Sn3Hg3S2Te4 (No. 99)
functional: DFT-PBEsol
energy of formation: -0.18 eV/atom

ZnBe2PbSe4 (No. 6)
functional: DFT-r2SCAN
volume: 22.5 Å³/atom

ZnInAsTe (R3m)
functional: DFT-r2SCAN
energy of formation: -0.47 eV/atom

O3-NaCoO2 (R-3m), -0.5% uniaxial strain along [1-100]
functional: GLLB-SC
calculated band gap: 2.46 eV

YAlPAs (Cm), on the lattice of SbAlPAs
functional: MS2
calculated band gap: 0.50 eV

HgZn2Se3 (No. 1)
functional: r2SCAN+rVV10
energy of formation: -0.50 eV/atom

Ta2ScLuO8 (No. 3), +1.5% biaxial strain in the (100) plane
functional: DFT-r2SCAN
longest distance from Sc to its first shell of neighbours: 2.207 Å
strain normal to the (100) plane: -1.546 %

AlGa2B2N5 (No. 44), +5.4% shear strain between [010] and [001]
functional: DFT-r2SCAN
median energy of the optical transitions: 9.715 eV
energy relative to the unstrained cell: 18.27 meV/atom
shear stress: 12.26 GPa

C28H14Cl2N4 (No. 2)
functional: rev-vdW-DF2
calculated smallest direct gap: 0.153 eV

Au2AsSe (No. 166)
functional: HSE12s
density of states within about 0.2 eV of the Fermi level: 0.366 states/eV per atom
mean Fermi velocity: 8.595 10⁵ m/s

AlGa3In2As6 (No. 21), +3% biaxial strain in the (001) plane, other dimensions held
functional: DFT-r2SCAN
mean in-plane stress, positive in tension: 3.959 GPa

Ga2Co2Se5 (No. 164), at 4.5 GPa
functional: DFT-HSE06
spin polarisation near the Fermi level: 100 %
largest spin moment on one atom: 1.360 μB

Ir6VSc (No. 123)
functional: DFT-r2SCAN
volume: 14.5 Å³/atom

Cr2Ni2AgAu3 (Fmmm)
functional: BEEF-vdW
volume: 15.9 Å³/atom

Sr2MgBN3 (P4/mmm)
functional: DFT-PBEsol
hole mass (harmonic mean over directions): 0.896 m_e

TiGeO4 (No. 82)
functional: DFT-HSE06
density: 2.377 g/cm³
mean distance to the nearest neighbour: 1.741 Å
lattice constant a: 5.644 Å
lattice constant c: 8.095 Å
mean distance from the Ti site to its 4 nearest neighbours: 1.793 Å

CsNa2P (Fm-3m)
functional: HSEsol
mean electron mass: 0.33 m_e

Sn2Pb3S2Te3 (No. 160)
functional: DFT-HSE06
volume: 30.4 Å³/atom

BaSiO3 (barium metasilicate) (No. 19), -1.2% biaxial strain in the (001) plane
functional: DFT-r2SCAN
calculated smallest direct gap: 5.544 eV

Ru2LaGeSi (No. 107), +2.25% biaxial strain in the (001) plane, other dimensions held
functional: PET-MAD-S 1.6 (machine-learned potential)
energy relative to the unstrained cell: 15.40 meV/atom
mean in-plane stress, positive in tension: 5.797 GPa

PdPtFe6 (No. 225), +0.5% uniaxial strain along [001]
functional: WC
net moment: 2.08 μB/atom

MnNbAs (No. 189)
functional: PBEsol+SOC
remark: not the ground state; doubtful: the cell's symmetry or starting geometry may have kept it from a lower structure
density of states within about 0.2 eV of the Fermi level: 0.647 states/eV per atom
largest spin moment on one atom: 1.423 μB
largest orbital moment on one atom, in size: 0.017 μB

Bi2Au3KRb2 (No. 166)
functional: DFT-r2SCAN
volume: 33.9 Å³/atom

CuSrSF (No. 129), -1.2% uniaxial strain along [001]
functional: DFT-r2SCAN
remark: doubtful
hole mass (harmonic mean over directions): 1.033 m_e

AuSi4P2 (No. 12)
functional: mBEEF
remark: doubtful: it includes the strain energy of another functional's geometry
energy of formation: 0.16 eV/atom

AgAlS2 (P3m1), -1% uniaxial strain along [11-20]
functional: WC
volume: 18.1 Å³/atom
experimental value: unstrained AgAlS2 (P3m1): volume = 18.14 Å³/atom (diffraction)

C19Cr2Fe3O19Sb2 (P-1), -2% uniaxial strain along [010]
functional: r2SCAN+rVV10
lattice constant a: 8.839 Å
lattice constant b: 9.965 Å
lattice constant c: 15.80 Å
density: 2.567 g/cm³
mean distance to the nearest neighbour: 1.278 Å
shortest distance from C to its first shell of neighbours: 1.142 Å
experimental value: C19Cr2Fe3O19Sb2 (P-1): a = 9.105, b = 10.458, c = 16.242 Å (single crystal, 293 K, single-crystal X-ray diffraction, on the paper's own axes)

Li8SnPbO8 (Amm2)
functional: DFT-PBEsol
mean electron mass: 0.53 m_e

Ni5V (No. 12)
functional: DFT-PBEsol
volume: 10.6 Å³/atom

Fe2CrMn5Mo4 (No. 12)
functional: SevenNet-l3i5 (machine-learned potential)
bulk modulus: 207 GPa

Cd5MgS3Te3 (No. 156)
functional: PET-OMAD-S (machine-learned potential)
elastic constant C44: 7.45 GPa
Poisson's ratio (Hill average): 0.389
longitudinal speed of sound in a polycrystal: 3.477 km/s
transverse speed of sound in a polycrystal: 1.484 km/s
elastic Debye temperature: 162.6 K

SnCdPb2S4 (No. 123)
functional: DFT-HSE06
calculated band gap: 0.41 eV